DFT results

DFT (PBEsol) run on Cu3Sn (Pmmn), D0a structure, axes b < c < a finished: a-axis lattice constant = 5.437 Å, b lattice parameter = 4.263 Å, lattice parameter c = 4.765 Å [measured: a = 4.32, b = 5.49, c = 4.74 Å (diffraction, on the paper's own axes)]
RPBE//rev-vdW-DF2 run on Co(CH3C(O)CC(CH3)O)(acac)2 adsorbed on Co/Si-terminated CoSi2(110), acac: acetylacetonate (remark: the same calculation in rev-vdW-DF2 missed its lab check; some starts fell apart, so it may be short-lived) finished: formation energy ΔEf with respect to solid cobalt and gaseous CH4, H2O and H2 = 19.99 eV
r2SCAN on r2SCAN+rVV10 geometries run on HfS2 (P-3m1) with 4.17% of the Hf sites occupied by V (6.2×10²⁰ cm⁻³), bulk layered structure, periodically repeated neutral impurities, r2SCAN+rVV10 lattice of the pure host, spin-orbit coupling not included (remark: not checked against measurements) finished: theoretical average energy of the second-lowest in-gap majority-spin V d state, referenced to the valence band maximum = 0.64 eV, theoretical bottom of the second-lowest majority-spin V d level in the gap (above the valence band edge) = 0.60 eV, theoretical top of the second-lowest majority-spin V d level in the gap (above the valence band edge) = 0.66 eV, fractional occupation of the second-lowest majority-channel V d level in the gap = 0.0 %, share on V of the second-lowest majority-spin V d level in the gap = 78 %
r2SCAN ΔSCF run on 2H-MoS2 (P63/mmc), Se on S's site next to Ti on Mo's site, 2H polytype, at the measured lattice, charge -2, atom: Mo with 5 S at 2.39 to 2.40 Å and 1 Se at 2.52 Å, 2.5 Å from the defect (remark: such values missed their lab check, which had only other elements) finished: binding-energy shift of the Mo 3d photoemission peak from its position in the defect-free material = -1.05 eV, initial-state component of the molybdenum 3d XPS chemical shift, referenced to the defect-free host = -1.02 eV, core-hole screening component of the molybdenum 3d XPS chemical shift vs. the defect-free crystal = -0.03 eV
DFT (r2SCAN) run on m-HfO2, silicon–lithium defect pair (Si_Hf–Li_i), charge +1, atom: Li with 5 O at 1.90 to 2.08 Å, 1 Si at 2.43 Å and 1 Hf at 2.78 Å, part of the defect finished: ground-state Bader charge of Li = 0.84 e
LAK with a full core hole on r2SCAN geometries run on In-Ga-O in the amorphous phase (In:Ga at. ratio 1:5), O atom (of a hydroxyl; neighbours Ga at 2.00 Å (which has 5 O), In at 2.23 Å (6 O), Ga at 2.26 Å (6 O); H at 0.981 Å; 0.98 Å from the defect) at interstitial H (charge +1; as a hydroxyl; nearest metals Ga at 2.4 Å, Ga at 2.6 Å, Ga at 2.7 Å, In at 2.8 Å and In at 2.9 Å) (remark: such values missed their lab check; a learned potential made the glass) finished: change in oxygen K-edge X-ray absorption onset energy from that of the same atom without the defect = 1.85 eV, shift in the center of gravity of the O K-edge absorption relative to the same atom without the defect = 0.73 eV
DFT (r2SCAN) run on PtAl2 (Fm-3m), I trapped at a vacancy of Al, I next to 4 Pt and 6 Al finished: lowest of the three local vibrational mode energies of I (host atoms fixed) = 17 meV, I LVM energy (middle of 3 modes, fixed host) = 17 meV, highest I vibrational frequency ħω in the rigid-lattice approximation = 17 meV
r2SCAN+rVV10 run on Co adatom at a close-packed Ir(100) step finished: adatom energy at the step bottom relative to the terrace = -0.246 eV
RPBE//rev-vdW-DF2 run on the reaction Al(C2H5)3Cl* + ZrCl3* → Al(C2H5)2Cl* + Zr(C2H5)Cl3* on Al-terminated D023-ZrAl3(110) (remark: the saddle is only one stage's, and another may be higher; DFT didn't follow the whole path) finished: transition-state energy relative to the separately adsorbed reactants = 0.60 eV
HSE06 on r2SCAN geometries run on C (Fd-3m, #227), substitutional Si on the C site at the 90° Shockley partial dislocation, Burgers vector 1/6⟨112⟩, line along ⟨110⟩, glide plane (111), core structure: glide set, with the double-period reconstruction, one defect per 10.1 Å of line (remark: the same calculation in r2SCAN missed its lab check in Si) finished: binding energy to the dislocation in charge state 0 (positive = attractive) = 2.66 eV
r2SCAN+rVV10 run on (0001) surface of β-Si3N4 terminated by OH (6.0 nm⁻²) and NH (6.0 nm⁻²), etch step (*N)2(*NH)Si(OH) + HF(g) + HF(g) → (*N)(*NH)SiF(OH) + *NH + HF(g) (HF breaking the Si-N back bond (to *N), with a second HF as the proton's relay), computational cell spanning 1.50 nm² in the surface plane (remark: this method missed its lab check on barriers; a higher saddle may lie on the way; the saddle may be that of another motion; the surface is metastable, as it has a lower form) finished: Ea (from the adsorbed state) = 1.31 eV, E(TS) − E(separated reactants) = 0.03 eV, reverse barrier from the adsorbed products = 0.77 eV
hybrid DFT (HSE06) run on hafnon (HfSiO4), lanthanum–vacancy defect pair (La_Hf–V_O), charge 0, spin 1/2, about Cs symmetry, nucleus: La with 7 O at 2.30 to 2.46 Å, part of the defect, 3.57 Å from the atom with the most spin (remark: this charge is never the stable one; the isotropic part lacks core polarization) finished: lanthanum-139 principal hyperfine constant closest to zero = 85.7 MHz, middle eigenvalue of the ¹³⁹La hyperfine interaction tensor (ordered by absolute value) = 87.3 MHz, largest-magnitude principal value of the ¹³⁹La hyperfine tensor = 172 MHz
DD-PBE0 on HSE06 geometries run on ordered Hf0.5Zr0.5O2 (Pc, #7), nitrogen–strontium defect pair (N_O–Sr_Hf), polar orthorhombic phase, Hf and Zr in alternate (001) planes, charge 0, spin 1/2, on the O site with 2 Hf and 1 Zr at a mean 2.11 Å, about C1 symmetry, nucleus: O with 1 N at 1.38 Å, 2 Zr at 2.26 to 2.35 Å and 2 Hf at 2.37 to 2.64 Å, 1.38 Å from the atom with the most spin finished: ¹⁷O Fermi contact term = -13.4 MHz, anisotropic part b of the ¹⁷O hyperfine interaction (A∥ = a_iso + 2b) = -27.6 MHz, e²qQ/h for ¹⁷O = -11.4 MHz, spin-up minus spin-down electron count in the atom's Voronoi cell = 0.153 electrons
HSE06 on r2SCAN geometries run on Ga-Zn-O in the amorphous phase (Ga:Zn at. ratio 5:1), O atom (bonded to 3 Ga and 1 Zn at 1.87 to 2.42 Å), pristine structure from quench run 6 (remark: such values missed their lab check; a learned potential made the glass) finished: oxygen-17 quadrupolar coupling C_Q = 4.84 MHz
HSE06 on r2SCAN geometries run on In-Zn-O in the amorphous phase (In:Zn at. ratio 2:1), O atom (neighbours In at 2.06 Å (which has 5 O), In at 2.18 Å (6 O), In at 2.19 Å (5 O), In at 2.25 Å (5 O); 2.39 Å from the defect) at an O vacancy holding two H (charge 0; as two H on metals; the missing O was bonded to 4 In; nearest metals In at 1.9 Å, In at 2.1 Å, In at 2.4 Å, In at 2.6 Å and In at 3.4 Å) (remark: such values missed their lab check; a learned potential made the glass) finished: oxygen-17 quadrupolar coupling C_Q = 2.10 MHz, quadrupole asymmetry parameter η = 0.40
r2SCAN on HSE06 geometries run on β-Ga2O3, beryllium–indium defect pair (Be_Ga–In_Ga), charge +1, spin 1, on the Ga site with 4 O at a mean 1.84 Å and the Ga site with 6 O at a mean 2.00 Å, about C1 symmetry, nucleus: Ga with 6 O at 1.91 to 2.11 Å, 4.19 Å from the atom with the most spin finished: spin-up minus spin-down electron count in the atom's Voronoi cell = -0.006 electrons
DFT-LDA run on polar orthorhombic ZrO2 (space group Pca2₁), coherent with the (101) plane of the polar phase at -2% biaxial strain, in its own most stable orientation (remark: not checked against measurements) finished: energy referenced to the polar Pca21 film = 0.0 meV per formula unit
rev-vdW-DF2 on r2SCAN+rVV10 geometries run on GeO2 in non-crystalline form, reaction Ge-O + HBr → Ge-Br + H-O of one molecule with one Ge-O bond, one representative site, d(Ge–O) = 1.76 Å, ∠Ge–O–Ge = 116°, attacked Ge bound to 4 O, leaving O to 2 Ge (remark: barely checked against measurements; a learned potential made the glass; probably about 0.2 eV too low, to judge by coupled cluster on molecules; the highest of 2 saddles; the attacked bond doesn't fully break) finished: saddle-point energy (isolated molecule + pristine glass taken as zero) = 0.58 eV, Ea (from the molecule's lowest state next to the bond) = 0.50 eV
DD-r2SCAN run on GaN, silicon–nitrogen defect pair (Si_Ga–N_i), ground-state structure at each charge state q (remark: not checked against measurements) finished: relaxation volume of the defect with charge 0 = 6.6 Å^3, rate of change of formation energy with (001) in-plane biaxial tensile strain at charge 0 = -108 meV/%, minimum ∂E_form/∂ε over orientations, uniaxial tension along [100] with lateral relaxation, charge state 0 = -69 meV/%, highest slope of formation energy vs. tensile strain among defect orientations, uniaxial stress along [100], charge 0 = 28 meV/%
r2SCAN-D4/SMD//B3LYP-D4 run on aqueous-phase B–F bond cleavage in [BF3-F]⁻ by H2O with assistance from HF, microsolvated by 3 additional H2O, c(etchant) = 1 mol/L, direct path without an adduct (remark: this method missed its lab check) finished: reactant-complex free energy at 25 °C, referenced to the free reactants = 21.3 kJ/mol, Gibbs energy at 25 °C of the activated complex (formation of B–O, rupture of B–F, 3 hydrogen transfers) taking the separated reactants as zero = 134.0 kJ/mol, G(product complex) − G(separated reactants) at 25 °C = 35.7 kJ/mol
DFT (r2SCAN) run on a Ga vacancy near the interface of Al2O3 on In0.5Ga0.5As(110), 1.0 Å into the In0.5Ga0.5As from interface 1, the upper (110) face of In0.5Ga0.5As against Al2O3, at a site bonded to 3 As + 1 O (remark: one site in one model; one charge is only metastable; includes a wider rearrangement of the stack; the carrier is trapped on other atoms nearby; the same calculation in HSE06 missed its lab check) finished: energy of the -2/-3 transition level relative to the valence-band edge of In0.5Ga0.5As = 0.53 eV
DFT (r2SCAN) run on amorphous 2:1:2 indium-gallium-zinc oxide, In atom (bonded to 5 O; 3.58 Å from the defect) at interstitial H (charge -1; as a hydroxyl; nearest metals Zn at 2.6 Å, Zn at 2.7 Å, In at 2.7 Å, Ga at 3.0 Å and Zn at 3.2 Å) (remark: not checked against measurements; a learned potential made the glass; it may ionize in a larger cell; metals trap two of the electrons, and in HSE06 such forms are almost never as stable as charge +1; includes a lasting rearrangement of the glass; without the cell's charged background, about 0.2 eV higher per unit of positive charge; with the core hole its sign may differ) finished: In 1s BE shift (initial state only) vs. mean In BE of the defect-free film = 0.40 eV, ΔEB(In 1s, initial state) with respect to the same site in the defect-free cell = 0.09 eV
hybrid DFT (HSE06) run on amorphous HfO2 film on amorphous In3GaZn2O8, Hf atom (bonded to 7 O at 2.03 to 2.30 Å; bonded to the added O; 3.2 Å into the amorphous HfO2 from the interface) at interstitial O (charge -2; 2.7 Å into the amorphous HfO2 from the interface) in a stack (remark: one small model of the interface; includes a wider rearrangement of the stack; atoms move off their sites) finished: IAO-derived net atomic charge q(Hf) in the ground state = 1.57 e
DFT (r2SCAN) run on amorphous 1:1:4 indium-gallium-zinc oxide, O atom (bonded to 1 In and 2 Zn; to 2 In and 2 Zn without the defect; 1.54 Å from the defect) at interstitial H (charge -1; as a hydroxyl; nearest metals Zn at 2.3 Å, Zn at 2.5 Å, Zn at 2.5 Å, Zn at 2.6 Å and Zn at 2.9 Å) (remark: such values missed their lab check; a learned potential made the glass; metals trap two of the electrons, and in HSE06 such forms are almost never as stable as charge +1; includes a lasting rearrangement of the glass) finished: oxygen-17 quadrupolar coupling C_Q = 2.42 MHz, quadrupole asymmetry parameter η = 0.38
r2SCAN + harmonic transition-state theory run on regular O atom near the interface of SiO2 on Si(110), 0.6 Å into the amorphous SiO2 from interface 2, total charge +1, reaction: H in a bond of the channel → H on the interface's O (remark: one path at one site in one model; may include a change elsewhere in the stack; only H's modes are counted; no tunnelling; not checked against measurements) finished: forward H/D kinetic isotope effect at 125 °C = 2.3, forward H/D kinetic isotope effect at 400 °C = 1.8, KIE (kH/kD) of the reverse reaction at 125 °C = 4.8, KIE (kH/kD) of the reverse reaction at 400 °C = 2.6
PBEsol ΔSCF on r2SCAN geometries run on TiN(111)/monoclinic HfO2(001)/TiN(111) capacitor, O atom (bonded to 3 Hf at 2.05 to 2.11 Å; 2.5 Å from the defect's centre; 3.3 Å into the monoclinic HfO2(001) from the electrode's outer plane) at interstitial O (0.9 Å outside the electrode's outer plane) in a stack (remark: atoms' shifts narrowly missed their lab check; one small model of the interface; the oxide's binding energies are probably too high) finished: O 1s CEBE (zero at EF, scale calibrated to one measured line) = 531.33 eV
HSE06 on r2SCAN geometries run on amorphous 1:3:6 indium-gallium-zinc oxide, Zn atom (bonded to 4 O; 2.54 Å from the defect) at interstitial H (charge -1; as a hydroxyl; nearest metals Ga at 2.5 Å, Zn at 2.5 Å, In at 3.0 Å, In at 3.0 Å and Ga at 3.0 Å) (remark: such values missed their lab check; a learned potential made the glass; it may ionize in a larger cell; metals trap two of the electrons, and in HSE06 such forms are almost never as stable as charge +1) finished: ⁶⁷Zn C_Q = -24.2 MHz
harmonic transition-state theory on optB88-vdW//rev-vdW-DF2 run on AlH(CH3)* → Al(CH3)* + H* on Al/Ru-terminated RuAl(110) (remark: the same calculation in rev-vdW-DF2 missed its lab check on barriers) finished: log10 of the forward rate coefficient in s⁻¹ at 200 °C = 11.9, log10 of the forward rate coefficient in s⁻¹ at 300 °C = 12.2, log10 of the forward rate coefficient in s⁻¹ at 400 °C = 12.4
DFT (r2SCAN) run on In-Zn-O in the amorphous phase (In:Zn at. ratio 1:5), Zn atom (bonded to 4 O; 2.42 Å from the defect) at interstitial H (charge -1; as a hydroxyl; nearest metals Zn at 2.2 Å, Zn at 2.3 Å, Zn at 2.4 Å, Zn at 2.4 Å and Zn at 2.5 Å) (remark: not checked against measurements; a learned potential made the glass; metals trap two of the electrons, and in HSE06 such forms are almost never as stable as charge +1; includes a lasting rearrangement of the glass; without the cell's charged background, about 0.2 eV higher per unit of positive charge; with the core hole its sign may differ) finished: Zn 1s BE shift (initial state only) vs. mean Zn BE of the defect-free film = 0.16 eV, ΔEB(Zn 1s, initial state) with respect to the same site in the defect-free cell = 0.04 eV
ωB97M-V with measured sublimation enthalpies run on the reaction Ni(tmeda)Cl2(g) + CH3CH2OH(g) → Ni(s) + tmeda(g) + CH3CHO(g) + 2 HCl(g), tmeda: tetramethylethylenediamine (remark: this method missed its lab check) finished: heat of reaction at 298 K (ΔH) = 1.91 eV
r2SCAN+rVV10 run on Rh adatom at a close-packed Pt(100) step (remark: functionals disagree on its spin) finished: first-neighbour Pt distance at the step foot = 2.58 Å, Bader partial charge at the base of the step = 0.30 e, Hirshfeld local magnetic moment magnitude at the bottom of the step = 1.36 Bohr magnetons
hybrid DFT (HSE06) run on an O vacancy with added N near the interface of amorphous HfO2 on amorphous InGa3Zn2O8, 1.4 Å into the amorphous InGa3Zn2O8 from interface 1 (remark: one site in one model; includes a wider rearrangement of the stack; a lower state of another sort isn't counted; a lower structure may be missing; the passivant doesn't stay bonded at the defect; its depth differs with its charge; not checked against measurements) finished: binding energy of N relative to a free N atom (positive if bound), Fermi level at the VBM of amorphous InGa3Zn2O8 = 9.98 eV, dissociation energy for release of a free N atom, EF at midgap of a-InGa3Zn2O8 = 5.69 eV